Simulation summary

Task: estimate the PBE+D3(BJ) result for tetragonal BaSnF4.
Answer: volume 17.5 Å³/atom

Q: What does WC give for a two-dimensional (2D) nanosheet of ZrS2 (zirconium sulfide) (+1.5% uniaxial strain along a shortest lattice vector, other dimensions held)?
A: The ionization potential is 6.39 eV.

Task: estimate the SCAN result for K2ZrMoS6 (potassium zirconium molybdenum sulfide) [P4/mmm] (at 6 GPa).
Answer: electronic DOS in a window of about ±0.2 eV centered on the Fermi energy 0.376 states/eV per atom

Q: What does PBE give for ScN (scandium nitride) [P63mc] (on the lattice of InN)?
A: The computed band gap E_g is 2.81 eV.
Experiment gives unstrained ScN (rock salt, Fm-3m) a band gap of 1.2 eV (ARPES).